Calculated properties

crystal, space group, functional, calculated energy band gap [eV], lab value
ReBr4, "C2/m, monoclinic", r2SCAN+rVV10, 1.1, -
LiCdMoF6, P-31c, HSE06, 3.4, -
C5H4O3N2, "Cmc21, orthorhombic", HSE06, 4.1, -
Na4Sc3AlO8, "R-3m, rhombohedral", HSE06, 5.6, -
TiSnF6, P2/c, HSE06, 4.3, -
SrPt2In7, "I4/mmm, tetragonal", r²SCAN, 0.0, -
NaInAs, "C2/m, monoclinic", HSE06, 0.7, -
RbNaCu2F6, "Pmmm, orthorhombic", r2SCAN+U, 1.6, -
TlMn3S5, P-1, HSE06, 0.3, -
LiCuThS3, Cmcm, HSE06, 2.6, -
HgInIBr4, "C2/m, monoclinic", r2SCAN+rVV10, 2.0, -
PdTeS, "C2/m, monoclinic", HSE06, 0.0, -
BaGeN2, Cmce, HSE06, 3.4, -
RbCo(SO4)2, C2/m, HSE06, 2.5, -
Ba2LaAlTe5, "Cmc21, orthorhombic", HSE06, 1.6, -
NaAg3ZrTe4, "P-43m, cubic", HSE06, 2.3, -
Ba6PtS, "R-3, rhombohedral", HSE06, 0.0, -
AgCoS2, "R-3m, rhombohedral", HSE06, 1.3, -
YSc4As5, "Immm, orthorhombic", HSE06, 0.0, -
C15 KBi2, -, r2SCAN+rVV10, 0.0, "band gap 0 eV (a metal, no gap)"
Al2(Se2O5)(SeO3)2, Pc, HSE06, 4.7, -
Ra3HfSn2O9, "P-3m1, trigonal", HSE06, 3.9, -
ScCo4B4, "P42/nmc, tetragonal", r²SCAN, 0.0, -
Yb3SbIBr2, "P4/mmm, tetragonal", HSE06, 1.2, -
YPdAgIn, F-43m, r²SCAN, 0.0, -
Rb2Y2TeSe3, "P3m1, trigonal", r2SCAN+rVV10, 1.6, -
ScMn4Ga8, "I4/mmm, tetragonal", r²SCAN, 0.0, -
Cu2SiTe3, "Fdd2, orthorhombic", HSE06, 0.8, -
ZrPt4Zn3, "Pmma, orthorhombic", r²SCAN, 0.0, -
C9H11Cu2N15, P-1, HSE06, 3.1, -
Na2TlGaF6, R3, HSE06, 5.8, -
TcSeS, "F-43m, cubic", r²SCAN, 0.2, -